* L12 TiPt3 in Pm-3m, Ti-site Lu, substituted fraction x = 1/8: r2SCAN meta-GGA (remark: doubtful) electronic density of states near the Fermi level (within about 0.4 eV) 0.468 states/eV per atom
* Hf3SiN in Cmcm, (110) slab, 6.4 Å thick layer: optB88-vdW vacuum work function 3.7 eV
* SrLaNiO4 in I4mm, Co substituting for Ni, 1 in 5: HSE06 hybrid DFT (remark: doubtful: it includes the strain energy of another functional's geometry) substitutional energy -0.7 eV
* MgZn2Se2S in Cm: r2SCAN meta-GGA V/N 23 A^3/atom
* TiRh5 in Cmmm, (100) slab, 5.7 Å thick layer: PET-OMAD-S (machine-learned potential) γ_surf 2.6 J/m^2
* NaCrSe2 in R3m: DFT (PBEsol) V/N 20 A^3/atom [experiment: NaCrSe2 (R-3m): volume = 20.34 Å³/atom (4 K, diffraction)]
* Y4N2STeSe in Cm: HSE06 hybrid DFT theoretical bandgap energy 1.9 eV
* TaNb2WS8 in Imm2: optB88-vdW electronic density of states near the Fermi level (within about 0.4 eV) 0.573 states/eV per atom
* La5NiTe2 in Pbam, (010) slab, 6.3 Å thick layer: r2SCAN meta-GGA vacuum work function 2.8 eV
* MgLaYAl in F-43m, (110) slab, 7.9 Å thick layer: DFT (PBEsol) γ_surf 1.1 J/m^2
* SnGe2 in Cm: HSE06 hybrid DFT (remark: doubtful: the average over energy may be far from the value at the Fermi level itself, and can even change the other way) electronic density of states near the Fermi level (within about 0.4 eV) 0.043 states/eV per atom
* Li2Ta3N5 in C2/m, (100) surface, 9.7 Å film: HSE06 hybrid DFT electronic density of states near the Fermi level (within about 0.2 eV) 0.113 states/eV per atom
* Ir7Al in Fm-3m, Al-site Hg, substituted fraction x = 1/4: DFT-LDA electronic density of states near the Fermi level (within about 0.4 eV) 0.826 states/eV per atom
* Hf2O in Pnnm, (010) slab, 8.5 Å thick layer: DFT (PBEsol) γ_surf 2.7 J/m^2
* Ag3Cu2 in R-3m, (10-11) surface, 12.0 Å film: HSE06 hybrid DFT electronic density of states near the Fermi level (within about 0.2 eV) 0.225 states/eV per atom
* In7GaP4As4 in Pmm2, neutral P-on-As antisite (next to 4 In), 32-atom cell, from the pure elements: DFT (PBEsol) E_form -0.1 eV
* NiCu5 in C2/m, (100) slab, 11.3 Å thick layer: r2SCAN meta-GGA γ_surf 1.8 J/m^2
* In2AlPAs2 in P3m1, neutral In-on-As antisite (site 2 of 4), 48-atom cell, from the pure elements: DFT-LDA (remark: doubtful: it includes the strain energy of another functional's geometry) E_form 2.4 eV
* Ru4Rh3Ni in P-6m2: r2SCAN+rVV10 theoretical bandgap energy 0.0 eV
* TiTaWAl in P4mm, (110) slab, 6.9 Å thick layer: r2SCAN meta-GGA γ_surf 2.5 J/m^2
* TiWNi2Si2 in P21/m, Ni-site Cu (site 2 of 2), substituted fraction x = 1/8: r2SCAN meta-GGA electronic density of states near the Fermi level (within about 0.4 eV) 0.558 states/eV per atom
* CoPtCu4 in P-3m1, (10-10) slab, 13.5 Å thick layer: r2SCAN+rVV10 (remark: doubtful: it includes the strain energy of another functional's geometry) γ_surf 2.0 J/m^2
* cubic perovskite KTO, Ta-site Cr, 12.5% Cr substitution: HSE06 hybrid DFT theoretical width of the largest electronic gap close to E_F 1.909 eV, theoretical occupied-unoccupied gap 1.909 eV, net spin magnetic moment per cell 1 μ_B, max. atomic spin moment m_s 1.054 μ_B [experiment: undoped KTaO3 (Pm-3m): band gap = 3.55 eV (295 K, spectroscopic ellipsometry)]
* D019 MoCo3: optB86b-vdW electronic density of states near the Fermi level (within about 0.4 eV) 0.964 states/eV per atom, spin polarization around the Fermi energy -2.37 %, max. atomic spin moment m_s 0.369 μ_B
* Y2Au3Zn4Al in P-4m2, Zn-site Ni (site 3 of 3), substituted fraction x = 1/16: r2SCAN meta-GGA electronic density of states near the Fermi level (within about 0.4 eV) 0.462 states/eV per atom
* Hf2Mn3Ga in P63/mmc, Ga-site Pb, substituted fraction x = 1/6: r2SCAN+SOC electronic density of states near the Fermi level (within about 0.4 eV) 0.862 states/eV per atom
* Pd7Cu4Ga in P-3m1, (10-10) slab, 11.0 Å thick layer: DFT (PBEsol) electronic density of states near the Fermi level (within about 0.2 eV) 0.578 states/eV per atom
* cadmium(II) oxide in I4/m, (101) slab, 10.4 Å thick layer: HSE06 hybrid DFT theoretical bandgap energy 2.1 eV [experiment: bulk CdO (phase not stated): band gap = 0.84 eV (100 K, indirect, thermoreflectance)]
* NaTmS2O8 in P21/m, (010) surface, 3.4 Å film: HISS VBM depth below vacuum 9.0 eV
* RhTeCl, neutral missing Rh atom in a sheet, 36-atom supercell, referenced to the pure elements: r2SCAN+rVV10 (remark: doubtful: it includes the strain energy of another functional's geometry) E_form 2.0 eV
* SnSSe in Pccm: DFT-LDA (remark: doubtful: it includes the strain energy of another functional's geometry) formation enthalpy -0.2 eV/atom
* nickel carbide in P6322: r2SCAN+rVV10 (remark: doubtful: it includes the strain energy of another functional's geometry) formation enthalpy 0.1 eV/atom [experiment: Ni3C (R-3c): formation enthalpy = 9.2 kcal/mol, or 0.0997 eV/atom (298 K)]